Simulation summary

According to PBEsol, La2PtTe [R-3m] has a theoretical VBM–CBM gap of 0.00 eV.

According to PBEsol, TiRh₅ intermetallic [Cmmm] has a minimum optical phonon frequency ω_min at the Γ point (imaginary modes negative) of 143.4 cm⁻¹.

At the r2SCAN level, the tantalum palladium sulfide TaPdS₂ [R3̄m] shows a N(E) within ~0.2 eV of E_F of 0.324 states/eV per atom, an average electron speed at the Fermi level of 4.898 10⁵ m/s, a ħω_p (directional average) of 3.502 eV, an ab-plane unscreened plasma frequency of 3.968 eV, a c-axis unscreened plasma energy of 2.305 eV and a (ρλ)_avg over directions of 21.90 10⁻¹⁶ Ω m².

According to r2SCAN, 6H-zinc sulfide [P6₃mc] (at p = 1.5 GPa) has a mean atomic volume of 19.2 Å³ per atom. Measurements on ZnS (10-layer polytype, P63mc) at ambient pressure find a volume of 19.76 Å³/atom (diffraction).

At the LDA level, InBr2I [C2/m] (remark: without LO-TO splitting) shows an ω_max(Γ) of 173 cm⁻¹.

At the HSE06 level, the gallium aluminum nitride GaAl₂N₃ [I4̄m2] (uniaxial strain ∥ [001]: -1.5%) shows a theoretical VBM–CBM gap of 4.56 eV. In the lab, GaAl2N3 (alloy, P63mc) shows a band gap of 4.87 eV (film, optical transmittance and reflectance).

According to LDA, Rb2Na2TiTe4 [C222] has an orientationally averaged effective hole mass (harmonic average) of 0.892 mₑ.

At the PBEsol level, BGa₄N₆Y [P3m1] shows a minimum optical phonon frequency ω_min at the Γ point (imaginary modes negative) of -202.7 cm⁻¹, an ε_∞ (isotropic average) of 6.552, a mean long-wavelength refractive index of 2.560 and an extraordinary minus ordinary refractive index of -0.130.

At the PBEsol level, strontium disulfide (SrS₂) [I4/mcm] (at p = 4.5 GPa) shows a minimum optical phonon frequency ω_min at the Γ point (imaginary modes negative) of 33.43 cm⁻¹, a mean κ_lat (T = 300 K) of 6.255 W m-1 K-1, a basal-plane (⊥ c) lattice thermal conductivity at T = 300 K of 6.151 W m-1 K-1, a lattice thermal conductivity parallel to c (300 K) of 6.463 W m-1 K-1 and a directionally averaged lattice thermal conductivity at 300 K without isotope scattering of 6.295 W m-1 K-1.

According to mTASK, the magnesium mercury beryllium sulfide MgHgBeS₃ [Imm2] has a conduction-band effective mass of 0.35 mₑ.

At the SevenNet-0 (machine-learned potential) level, Y2In2Se3S3 [P1] shows a transverse acoustic velocity v_T in polycrystalline form of 1.664 km/s and an elastic Debye temperature θ_D of 188.0 K.

According to r2SCAN, FeCuC5N6O [I4mm] (+2.4% biaxial strain in the (001) plane) has a minimum optical phonon frequency ω_min at the Γ point (imaginary modes negative) of 28.65 cm⁻¹.

According to PBEsol, GeNbSi₃W [P4/mmm] (remark: without LO-TO splitting) has an ω_max(Γ) of 412 cm⁻¹.

According to PBEsol, hexagonal Ga2S3 [P61] (+1% biaxial strain in the (0001) plane) has a theoretical VBM–CBM gap of 1.74 eV. In experiments on unstrained Ga2S3 (Cc), the band gap is 3.4 eV.

According to r2SCAN+rVV10, N₂SiSr [I4̄2d] has a theoretical minimum vertical band gap of 3.907 eV. Experimentally, N2SiSr (P21/c) has an optical gap of 4.2 eV (roughly, at an unstated temperature).

According to PBEsol, orthorhombic lanthanum gallate [Pnma] (+0.75% (001) biaxial strain) has a mean atomic volume of 11.8 Å³ per atom. In the lab, unstrained LaGaO3 (Pnma) shows a volume of 11.78 Å³/atom (diffraction).

At the r2SCAN level, YSc2InP [P4/mmm] shows a mean atomic volume of 25.1 Å³ per atom.

At the Stillinger-Weber (force field) level, ordered Cd₀.₈Zn₀.₂Se₀.₄Te₀.₆ [R3m] shows a mean atomic volume of 30.3 Å³ per atom.

At the PBEsol+SOC level, the scandium niobium vanadium silicide Sc₄NbV₃Si₄ [I4̄2m] (remark: doubtful: the run may have ended in a false, metastable or unconverged electronic or spin state) shows a net magnetic moment μ of 0.02 μ_B/atom.

At the HSE06 level, CaIrRhO6 [P312] shows a theoretical VBM–CBM gap of 0.00 eV.

At the PET-OMAD-S (machine-learned potential) level, BaMgAsBr [P4/nmm] (+2% biaxial strain in the (110) plane, other dimensions held) shows a minimum optical phonon frequency ω_min at the Γ point (imaginary modes negative) of 29.76 cm⁻¹.

At the HSE06 level, the manganese silicide Mn₃Si₄ [I4/mmm] shows a theoretical VBM–CBM gap of 0.00 eV.

According to HSE06, W3Mo [R-3m] has a theoretical VBM–CBM gap of 0.00 eV.

According to PBEsol, the strontium silver lead sulfide SrAg₂PbS₄ [I4̄2m] has a N(E) within ~0.2 eV of E_F of 0.529 states/eV per atom, a polycrystalline shear modulus in the Voigt-Reuss-Hill approximation of 14.06 GPa, an E_Hill of 38.68 GPa and a Poisson's ratio (Voigt–Reuss–Hill average) of 0.375.

At the PBEsol level, ordered In₀.₂Al₀.₈As₀.₂Sb₀.₈ [R3m] shows a conduction-band effective mass of 0.06 mₑ.

At the PBEsol level, BeMgCd2Te4 [P-42m] (+0.8% biaxial strain in the (001) plane) shows a mean atomic volume of 30.7 Å³ per atom.

At the B1WC level, LaPdAs [F-43m] shows a theoretical VBM–CBM gap of 1.19 eV.

According to Stillinger-Weber (force field), ordered HgS₀.₂₅Se₀.₅Te₀.₂₅ [R3m] has a polycrystalline shear modulus in the Voigt-Reuss-Hill approximation of 17.25 GPa, an E_Hill of 46.50 GPa, an elastic stiffness constant C11 of 73.59 GPa, an elastic stiffness constant C12 of 39.02 GPa, an elastic stiffness constant C13 of 37.74 GPa and an elastic stiffness constant C33 of 82.33 GPa.

According to HISS, Tl2H2I3Br [Fmm2] (-1% biaxial strain in the (001) plane) has a minimum optical phonon frequency ω_min at the Γ point (imaginary modes negative) of -26.89 cm⁻¹.

According to EAM (force field), TiNiCuAl [F-43m] has a mean atomic volume of 14.2 Å³ per atom.

At the LDA level, MgFeGa intermetallic [I4mm] (remark: not the ground state) shows a mean atomic volume of 13.8 Å³ per atom.

At the TM level, ordered Zr₂Si₀.₂₅Ge₀.₇₅ [P422] shows an enthalpy of formation of -0.88 eV per atom.